Task: estimate the HSE result for SnSr$_{3}$Li$_{4}$GeN$_{6}$ (space group Cm, #8).
Answer: calculated bandgap energy 3.03 eV

Task: estimate the HSE result for YNaOS (space group R-3m).
Answer: calculated bandgap energy 4.04 eV

Q: What does HISS give for SnCu$_{3}$ (space group P6$_{3}$/mmc, #194)?
A: The calculated bandgap energy is 0.00 eV.
Measurements on SnCu3 (Cmcm) find a band gap of 0 eV (metallic, no gap).

Task: estimate the GGA-PBEsol result for Nb$_{3}$TiCN$_{3}$ (space group Pm$\bar{3}$m, #221).
Answer: calculated bandgap energy 0.00 eV